Simulation summary

compound	symmetry	system	functional	remark	volume per atom [A^3/atom]	observed
ZnRu₃	No. 123	-	MACE-MPA-0 (machine-learned potential)	-	13.9	-
Sn₂ZrS₃Se₃	No. 156	-0.75% strain applied along the [112̄0] axis	rVV10	-	25.0	-
ZnWO4	I41/a	-	r2SCAN+rVV10	doubtful: it relaxed to a cell whose proportions differ from the given one's by over 8%	10.9	ZnWO4 (P2/c): volume = 11.03 Å³/atom (diffraction)
Zr₂Se	No. 194	-	HISS	-	21.6	Zr2Se (Pnnm): volume = 19.91 Å³/atom (diffraction)
KGeAs	No. 186	-	PET-OMAD-S (machine-learned potential)	-	26.8	-
Si₅C₃Ge₂	No. 119	-1.6% (001) biaxial strain	r2SCAN-L	-	13.8	-
ordered Ge₁.₅Si₁.₅C	No. 25	at p = 1.5 GPa	N12	-	15.2	-
ScYRb₂Se₄	No. 10	-	vdW-DF2	-	31.2	-
In₂SSe₂	No. 8	-	r2SCAN-L	-	28.8	-
AlB2P3	P3m1	+1.5% uniaxial strain along [0001]	PBEsol+D3(BJ)	-	14.2	-
TaNbPt2S6Se2	Cm	-1.5% biaxial strain in the (001) plane	rVV10	-	20.0	-
CuCaTeF	No. 129	-1.5% (001) biaxial strain	vdW-DF3-opt2	-	18.4	-
AlSc₂Mg	No. 225	-	HSE06	-	20.7	-
HfLa₂SrO₆	No. 148	-	SevenNet-l3i5 (machine-learned potential)	-	16.3	-
ordered Cd₀.₂₅Zn₀.₇₅Se₀.₂₅Te₀.₂₅S₀.₅	No. 25	-	r2SCAN	-	23.9	-
ordered Ti₀.₂₅Zr₀.₇₅S₀.₂₅Se₁.₇₅	No. 156	+1% (0001) biaxial strain	HSE06+D3	-	25.1	-
ordered MgSn₀.₇₅Ge₀.₂₅As₂	No. 1	-	HSE06	-	27.0	-
Zr₃HfCN₃	No. 221	-	r2SCAN	-	12.2	-
Nb₂ZnB₆	No. 191	-	r2SCAN	-	9.1	-
MoV₄	No. 166	at p = 16 GPa	AM05	-	12.5	-
SnAlY	No. 187	-	vdW-DF3-opt1	-	23.4	-
Bi2OS2	P4/nmm	+3% biaxial strain in the (001) plane	HSE06+D3	-	22.3	-
RbKSSe	P3m1	-	SOGGA11	-	44.7	-
Pb2AlTaO6	Pmm2	-	MACE-MPA-0 (machine-learned potential)	-	12.8	-
InScYN₃	No. 10	-	MACE-MPA-0 (machine-learned potential)	-	13.2	-
Ag2Cu3Al2	C2/m	-3% uniaxial strain along [001]	PET-MAD-S 1.6 (machine-learned potential)	-	13.8	-
VBrCl	P3m1	-	LDA	not the ground state	20.9	-
In₄TaHf	No. 123	-1% (001) biaxial strain	HISS+SOC	-	21.8	-
Ag2RhO2F	P-3m1	-	SevenNet-0 (machine-learned potential)	-	13.3	-
Pt₄Cu	No. 69	-	EAM (force field)	-	14.2	-
ordered Mg₀.₈Zn₀.₂O	No. 166	-	PET-MAD-S 1.6 (machine-learned potential)	-	9.4	-
AgNaS	No. 129	-	r2SCAN	-	19.6	-